Calculated properties

Compound, Space group, System, Method, Remark, Result, expt.
sodium antimonite, P4mm, "(110)-plane biaxial strain: +2%, cell clamped out of plane", GGA-PBEsol, doubtful, "orientationally averaged electronic relative permittivity ε_r,∞ 6.811; n_∞ (orientational average) 2.610", -
MgHg2STe2, P3m1, -, MACE-MPA-0 (machine-learned potential), -, C44 13.49 GPa; Poisson's ratio (Hill) 0.330; longitudinal wave velocity of the polycrystalline aggregate 3.102 km s⁻¹; polycrystalline shear wave velocity 1.561 km s⁻¹; Debye temperature from elastic wave velocities 162.5 K, -
NiFe, C2/m, uniaxial [010] strain of +1.5%, GGA-PBE, -, cell length a 9.330 angstrom; length of lattice vector b 2.546 angstrom; unit-cell parameter c 4.349 angstrom; mass per unit volume 8.320 g/cm3; mean nearest-neighbour distance 2.505 angstrom; smallest first-neighbour distance of iron 2.498 angstrom, "unstrained NiFe (tetrataenite, P4/mmm): density = 8.28 g/cm³"
LaAlO3, I4/mcm, -, HSE06@PBE, -, theoretical lowest direct band-gap energy E_dir 5.364 eV, "LaAlO3 (R-3c): band gap = 5.6 eV (single crystal, optical measurement)"
vanadium dioxide, I4/m, P = 5 GPa, DFT-LDA, -, net magnetic moment μ 0.33 μB per atom, -
YFe3, R-3m, +0.75% uniaxial strain along [0001], r2SCAN meta-GGA, -, average Poisson strain -0.188 %, -
GeBi₃SbS₇, P3m1, -, PBE0@PBE, -, theoretical lowest direct band-gap energy E_dir 1.530 eV, -
CdSbSnCl, Pmmn, -, GGA-PBEsol, -, formation energy -0.29 eV atom⁻¹, -